Calculated properties

Crystal; Space group; lab value; Theory; Calculated band gap [eV]
Y3VO6; Cmc21; -; r²SCAN+U; 1.79
BiO4Zr; P-1; -; hybrid DFT (HSE06); 2.26
Ag2InBSe4; I-4; -; G0W0 with spin-orbit coupling; 1.57
chalcopyrite magnesium silicon arsenide; -; optical gap = 1.83 eV (at an unstated temperature); G0W0 with spin-orbit coupling; 2.05
Ti3Sn7O20; Cmmm; -; G0W0 with spin-orbit coupling; 3.34
InAsTe; Pnma; -; hybrid DFT (HSE06); 0.72
ScSe2; C2/m; -; DFT (r2SCAN); 0.42
aluminum monosulfide; R3m; -; hybrid DFT (HSE06); 2.38
Ge2HfO6; C2/c; -; hybrid DFT (HSE06); 5.97
CuInS4Si; I-4; -; hybrid DFT (HSE06); 2.72
AgAl3As2Te2; C2; -; HSE06 with spin-orbit coupling; 1.68
NpO12Sc6; R-3; -; hybrid DFT (HSE06); 4.02